{"compound": "Li2FeO2", "space_group": "C2/m", "method": "HSE06", "ΔE_f [eV/atom]": -1.75}
{"compound": "Mg₃Li₂Ge₂Se₈", "space_group": "Pc, #7", "method": "r2SCAN", "ΔE_f [eV/atom]": -1.00}
{"compound": "Ga₅Y₃O₁₂", "space_group": "Ia3̄d, #230", "method": "r2SCANh", "ΔE_f [eV/atom]": -2.85}
{"compound": "YLiO₂", "space_group": "P6₃/mmc, #194", "method": "HSE06", "ΔE_f [eV/atom]": -2.94}
{"compound": "AlV₂O₇H", "space_group": "Cmmm, #65", "method": "r2SCAN", "ΔE_f [eV/atom]": -2.48}
{"compound": "Ti3SnN2", "space_group": "P63/mmc", "method": "r2SCAN", "ΔE_f [eV/atom]": -1.40}
{"compound": "TaGdCe₂Rb₈S₁₂", "space_group": "C2, #5", "method": "r2SCAN+rVV10", "ΔE_f [eV/atom]": -1.69}
{"compound": "ZnBa₃₅O₃₆", "space_group": "P3m1, #156", "method": "r2SCAN0", "ΔE_f [eV/atom]": -2.69}
{"compound": "pyrochlore WO₃", "observed": "WO3 (P21/c): formation enthalpy = -842.9 kJ/mol, or -2.184 eV/atom", "method": "r2SCAN+U", "ΔE_f [eV/atom]": -2.15}
{"compound": "NiFeB₂", "space_group": "Amm2, #38", "method": "r2SCAN", "ΔE_f [eV/atom]": -0.27}
{"compound": "SnFeZr", "space_group": "F4̄3m, #216", "method": "r2SCAN", "ΔE_f [eV/atom]": -0.21}
{"compound": "V₂BaO₆", "space_group": "Pbcn, #60", "observed": "V2BaO6 (C222): formation enthalpy = -2282 kJ/mol (298 K)", "method": "r2SCAN", "ΔE_f [eV/atom]": -2.79}